| formula | symmetry | case | functional | remark | result | observed |
|---|---|---|---|---|---|---|
| monoclinic W2MoS4Se2 | No. 8 | - | GFN1-xTB (tight binding) | - | CBM effective mass 0.95 m_e | - |
| rhombohedral Cd5ZnSe6 | No. 146 | - | PET-MAD-S 1.6+D3(BJ) (machine-learned potential) | - | volume per atom 27.2 Å3/atom | - |
| monoclinic IrNi2Cu2Al5 | No. 8 | +2% isotropic strain within the (001) plane | DFT-PBE | - | distance from Al to its farthest first-shell neighbor 3.175 angstrom; relative change in the (001) interplanar spacing -1.281 % | - |
| wurtzite GaSb | No. 186 | - | DFT-r2SCAN | - | volume per atom 28.8 Å3/atom | - |
| hexagonal Sc2LuAlO6 | No. 187 | - | r2SCAN0 | - | calculated energy band gap 6.36 eV | - |
| CuAl2-type Zr2Fe | - | +0.5% uniaxial deformation along [100] | DFT (LDA) | - | calculated energy band gap 0.00 eV | unstrained Zr2Fe (I4/mcm): band gap 0 eV (a metal, no gap) |
| rhombohedral Hf2ZrTi2N5 | No. 166 | - | MACE-MPA-0 (machine-learned potential) | - | volume per atom 11.0 Å3/atom | - |
| Mg2Zn5O7 | Cm | +2.4% biaxial strain in the (001) plane | DFT-PBEsol | - | CBM effective mass 0.20 m_e | - |
| 2H-WSSe | P63mc | at 1 GPa | r2SCAN+rVV10 | - | calculated direct band gap 1.789 eV | WSSe (alloy, P63/mmc): optical gap 1.77 eV (1 layer, micro-photoluminescence peak) |
| rhombohedral TiCuAl2 | No. 160 | - | DFT-PBEsol | - | a-axis lattice constant 2.781 angstrom; lattice parameter c 26.61 angstrom; crystal density 4.621 g cm⁻³; average nearest-neighbour interatomic distance 2.661 angstrom | - |
| monoclinic Ag5CuSn2 | No. 6 | -3.6% uniaxial deformation along [001] | PET-OMat-S (machine-learned potential) | - | volume per atom 18.6 Å3/atom | - |
| rhombohedral CdSiO3 | No. 167 | - | HSE06@PBE | - | calculated direct band gap 4.115 eV | CdSiO3 (P21/c): band gap 5.1 eV (powder, 10 K, synchrotron UV-VUV luminescence excitation edge) |
| cubic Li2O | No. 224 | - | DFT-PBE | without LO-TO splitting | highest Γ-point phonon frequency 718 cm-1 | Li2O (antifluorite, Fm-3m): highest zone-centre phonon 520 cm⁻¹ (powder, Raman spectroscopy) |
| trigonal PbSi5C6 | No. 156 | ε_biax = +1.6% in the (10-10) plane, all other strains zero | DFT-PBE | - | calculated direct band gap 0.772 eV | - |
| Si3Ge5 | Cm | - | DFT (LDA) | - | volume per atom 20.9 Å3/atom | - |
| cubic Cd2TiSiO6 | No. 225 | fixed Ca2TiSiO6 cell | DFT-r2SCAN | - | calculated direct band gap 1.250 eV | - |